Simulation summary

compound; space group; case; method; result; experiment
LaF3; P63/mmc, no. 194; uniaxially strained by -1% along [0001]; DFT (PBEsol); "onset of strong absorption (10 per μm) 6.744 eV; reflectance at 589 nm 7.528 %; refractive index at 589 nm 1.756; extinction coefficient at 589 nm 0.000; refractive index at 193 nm 2.150; extinction coefficient at 193 nm 0.009"; unstrained LaF3 (P-3c1): refractive index = 1.613 (at 435 nm)
SO2; Aea2, no. 41; uniaxially strained by +0.8% along [100]; HSE06+D3; "onset of strong absorption (10 per μm) 5.349 eV; reflectance at 589 nm 4.772 %; refractive index at 589 nm 1.559; extinction coefficient at 589 nm 0.000; refractive index at 193 nm 2.186; extinction coefficient at 193 nm 0.256"; SO2 (Aea2): refractive index = 1.48 (film, at 670 nm, 85 K, two-angle laser interferometry)
CaPb4Te5; I4/m; -; SCAN; "onset of strong absorption (10 per μm) 1.532 eV; reflectance at 589 nm 61.79 %; refractive index at 589 nm 5.348; extinction coefficient at 589 nm 3.961; refractive index at 193 nm 0.846; extinction coefficient at 193 nm 1.481"; -
In2GaAlN4; Amm2, no. 38; uniaxially strained by -1% along [100]; AK13; "onset of strong absorption (10 per μm) 3.007 eV; reflectance at 589 nm 18.32 %; refractive index at 589 nm 2.473; extinction coefficient at 589 nm 0.219; refractive index at 193 nm 2.402; extinction coefficient at 193 nm 1.085"; -
ScHSSe; Cmc21, no. 36; under biaxial strain of +3% in the (010) plane, other dimensions fixed; HSEsol; "onset of strong absorption (10 per μm) 3.109 eV; reflectance at 589 nm 17.81 %; refractive index at 589 nm 2.460; extinction coefficient at 589 nm 0.000; refractive index at 193 nm 1.640; extinction coefficient at 193 nm 1.322"; -
CdI3; C2; +2.4% biaxial strain in the (100) plane, other dimensions held; HSE06 hybrid DFT; "onset of strong absorption (10 per μm) 3.140 eV; reflectance at 589 nm 15.03 %; refractive index at 589 nm 2.266; extinction coefficient at 589 nm 0.000; refractive index at 193 nm 1.868; extinction coefficient at 193 nm 0.559"; -
Sr2BiSbO6; R-3; on the lattice of Ca2BiSbO6; r2SCAN meta-GGA; "onset of strong absorption (10 per μm) 3.567 eV; reflectance at 589 nm 14.46 %; refractive index at 589 nm 2.227; extinction coefficient at 589 nm 0.000; refractive index at 193 nm 2.104; extinction coefficient at 193 nm 0.835"; -
GeAsS3; C2/m, no. 12; -; GW (G0W0@PBE); "onset of strong absorption (10 per μm) 2.754 eV; reflectance at 589 nm 29.31 %; refractive index at 589 nm 3.361; refractive index at 193 nm 1.842; extinction coefficient at 193 nm 2.053"; GeAsS3 (amorphous): refractive index = 2.35 (at 632.8 nm, before light exposure, film under 100 nm thick, spectrophotometry)
Mg5HgS4Se2; P3m1, no. 156; (11-20) in-plane biaxial strain of -3%; MGGAC; "onset of strong absorption (10 per μm) 4.274 eV; reflectance at 589 nm 13.99 %; refractive index at 589 nm 2.195; extinction coefficient at 589 nm 0.002; refractive index at 193 nm 2.863; extinction coefficient at 193 nm 0.790"; -
CaBi2ZrO6; R3, no. 146; -; r2SCAN meta-GGA; "onset of strong absorption (10 per μm) 3.762 eV; reflectance at 589 nm 17.17 %; refractive index at 589 nm 2.415; extinction coefficient at 589 nm 0.000; refractive index at 193 nm 2.205; extinction coefficient at 193 nm 1.736"; -
Ba2CuInO3S; P4/nmm; -; M06-SX; "onset of strong absorption (10 per μm) 3.987 eV; reflectance at 589 nm 15.66 %; refractive index at 589 nm 2.309; extinction coefficient at 589 nm 0.008; refractive index at 193 nm 2.338; extinction coefficient at 193 nm 0.693"; -
SeO2; P42/mbc; -; HSE06+D3(BJ); "onset of strong absorption (10 per μm) 5.443 eV; reflectance at 589 nm 11.33 %; refractive index at 589 nm 2.014; extinction coefficient at 589 nm 0.000; refractive index at 193 nm 2.772; extinction coefficient at 193 nm 1.177"; refractive index = 1.76 (at 589 nm)
Cd4Hf3SnO12; P-1, no. 2; -; HSE06 hybrid DFT; "onset of strong absorption (10 per μm) 4.990 eV; reflectance at 589 nm 11.93 %; refractive index at 589 nm 2.055; extinction coefficient at 589 nm 0.000; refractive index at 193 nm 2.547; extinction coefficient at 193 nm 0.440"; -
CsICl6; R-3; -3% biaxial strain in the (0001) plane; r2SCAN meta-GGA; "onset of strong absorption (10 per μm) 2.700 eV; reflectance at 589 nm 19.95 %; refractive index at 589 nm 2.614; extinction coefficient at 589 nm 0.000; refractive index at 193 nm 0.888; extinction coefficient at 193 nm 0.000"; -
KNaCu2C4; P4/mmm, no. 123; -; HSE06 hybrid DFT; "onset of strong absorption (10 per μm) 3.132 eV; reflectance at 589 nm 12.40 %; refractive index at 589 nm 2.087; extinction coefficient at 589 nm 0.000; refractive index at 193 nm 1.218; extinction coefficient at 193 nm 0.654"; -
BiF3; P63/mmc; -; r2SCANh; "onset of strong absorption (10 per μm) 6.678 eV; reflectance at 589 nm 9.203 %; refractive index at 589 nm 1.871; extinction coefficient at 589 nm 0.000; refractive index at 193 nm 2.613; extinction coefficient at 193 nm 0.001"; BiF3 (phase not stated): refractive index = 1.74 (at 589 nm)